First-principles data

Calculations on Y3GaO6 in Cmc2_1 (+2.4% uniaxial strain along [100], other dimensions held) with DFT-r2SCAN (remark: doubtful) yield a hole effective mass mh* harmonically averaged over directions of 1.901 m0. Calculations on CuNi2In in I-4m2 with DFT-r2SCAN yield a near-Fermi-level density of states (DOS, window half-width ≈ 0.2 eV) of 0.553 states/eV per atom and an average band velocity magnitude at EF of 5.177 10⁵ m/s. With DFT-PBEsol, we obtain for In7GaAs4Bi4 in Pm (-1% uniaxial strain along [010]) a volume per atom of 32.0 Å³ per atom. With HSE06+D3, we obtain for BiBr3 in R-3 a volume per atom of 37.4 Å³ per atom. Experiment gives BiBr3 (C2/m) a volume of 36.37 Å³/atom (diffraction). With HSE06+D3, we obtain for C4H5N3O2 in P1 (at 6 GPa) a calculated E_gap of 2.85 eV. Calculations on Sc2MnCuAl4 in Amm2 with PBEsol+DMFT yield a calculated E_gap of 0.00 eV. Calculations on IrNi2Cu2Al5 in P4mm with DFT-r2SCAN yield a near-Fermi-level density of states (DOS, window half-width ≈ 0.2 eV) of 0.253 states/eV per atom. Calculations on HfZr2Rh3 in Immm with DFT-r2SCAN yield a volume per atom of 17.8 Å³ per atom. With DFT-r2SCAN, we obtain for VMoN2 in P-6m2 a near-Fermi-level density of states (DOS, window half-width ≈ 0.2 eV) of 0.468 states/eV per atom, an average band velocity magnitude at EF of 4.325 10⁵ m/s, a Voigt–Reuss–Hill shear modulus of 236.1 GPa, a Hill-averaged Young's modulus of 581.4 GPa, a C11 of 671.5 GPa and a C12 of 171.1 GPa. With DFT-r2SCAN, we obtain for Ag2Zn2AlGaS6 in P1 a hole effective mass mh* harmonically averaged over directions of 1.191 m0, a Voigt–Reuss–Hill shear modulus of 25.99 GPa, a Hill-averaged Young's modulus of 69.58 GPa, a ν_VRH of 0.339 and a polycrystalline longitudinal elastic wave velocity vl of 5.017 km/s. Calculations on Sr3SnGe5P6 in Cm with DFT (LDA) (remark: doubtful: it includes the strain energy of another functional's geometry) yield a formation energy per atom of -0.50 eV per atom. Calculations on Sc2Fe2Al in Immm with PBEsol+SOC yield a net spin moment of 0.36 Bohr magnetons per atom. Calculations on TiCo2Sn in P4/mmm (+0.5% biaxial strain in the (001) plane) with DFT-r2SCAN yield a near-Fermi-level density of states (DOS, window half-width ≈ 0.2 eV) of 0.201 states/eV per atom, an average band velocity magnitude at EF of 5.455 10⁵ m/s, a spin polarisation in the vicinity of the Fermi level of 76.99 %, a largest atomic spin magnetic moment of 1.300 Bohr magnetons, an E(ε) − E(0) of 0.643 meV per atom and a mean in-plane stress (negative in compression) of 1.400 GPa. Experimentally, unstrained TiCo2Sn (Fm-3m) has an ordered moment of 1.03 μB (for Co, Moment per Co). Calculations on Cu3FeSe2S2 in Cmm2 with DFT-r2SCAN yield a volume per atom of 20.0 Å³ per atom. Calculations on ZrMn2 in Fd-3m with WC yield a near-Fermi-level density of states (DOS, window half-width ≈ 0.2 eV) of 1.112 states/eV per atom, a spin polarisation in the vicinity of the Fermi level of 47.49 % and a largest atomic spin magnetic moment of 0.980 Bohr magnetons. With MACE-MPA-0 (machine-learned potential), we obtain for ScTi5Fe4Cu2 in I4/mmm a volume per atom of 13.7 Å³ per atom. Calculations on BaSrHf2O6 in I-42m with B3LYP yield a calculated E_gap of 5.84 eV. With r2SCAN+D4, we obtain for C4H4GaI3N2 in P-1 (-1.2% biaxial strain in the (010) plane) a calculated E_gap of 2.50 eV. Calculations on KBiSe2 in P4/mbm with DFT-r2SCAN yield a near-Fermi-level density of states (DOS, window half-width ≈ 0.2 eV) of 0.507 states/eV per atom, a C11 of 42.61 GPa, a C12 of 2.24 GPa, a C13 of 1.26 GPa, a C33 of 81.66 GPa and a C44 of -7.35 GPa. Calculations on Ge3Si3N8 in P-6 with DFT-PBEsol yield an average electron effective mass of 0.36 m0. Calculations on Zr3Pd3Al2Ga in Ama2 with DFT-PBEsol yield a formation energy per atom of -0.78 eV per atom. Calculations on Ga4C2SSe in I-4 with PET-OMat-S+D3(BJ) (machine-learned potential) yield an incompressibility of 102 GPa. With PET-OMat-S (machine-learned potential), we obtain for KNiRhCl6 in P-31m a formation energy per atom of -1.06 eV per atom. With DFT-r2SCAN, we obtain for CdZnO2 in P3m1 (+1% uniaxial strain along [1-100]) a unit-cell parameter a of 3.416 Å, a lattice parameter c of 16.87 Å, a volumetric mass density of 6.178 g cm⁻³, a mean distance to the closest neighbouring atom of 2.036 Å, a distance from zinc to the closest atom in its first coordination shell of 1.944 Å and a longest center-to-vertex distance in the Zn coordination polyhedron of 2.046 Å. Calculations on LuAu2 in P6/mmm (+2.4% uniaxial strain along [0001]) with DFT-HSE06 yield a volume per atom of 21.4 Å³ per atom. Calculations on Hg3S2Te in Cc (Cc order) with PBE0 (remark: doubtful: it includes the strain energy of another functional's geometry) yield a relative energy E_rel (reference: Imm2 ordering) of -4.761 meV per atom. Calculations on MnCo4Al2Cd in Pmmm with DFT-PBEsol yield an incompressibility of 185 GPa. With PBEsol0, we obtain for In4TeSeS2 in P1 a calculated E_gap of 2.00 eV. With OFR2, we obtain for 1T-TaS2 in P-3m1 a near-Fermi-level density of states (DOS, window half-width ≈ 0.2 eV) of 0.532 states/eV per atom and an average band velocity magnitude at EF of 5.017 10⁵ m/s. Calculations on As3Al5N7P in P3m1 (on the lattice of In3Al5N7P) with BEEF-vdW yield a near-Fermi-level density of states (DOS, window half-width ≈ 0.4 eV) of 0.144 states/eV per atom. With PET-MAD-S 1.6 (machine-learned potential), we obtain for NaPbLaBr6 in P3 an incompressibility of 34 GPa. Calculations on FeIr4 in C2/m (-3% biaxial strain in the (001) plane) with DFT-PBEsol yield a unit-cell parameter a of 8.188 Å, a unit-cell edge length b of 3.675 Å, a lattice parameter c of 5.915 Å, a volumetric mass density of 21.06 g cm⁻³, a mean distance to the closest neighbouring atom of 2.584 Å and a distance from iron to the closest atom in its first coordination shell of 2.577 Å.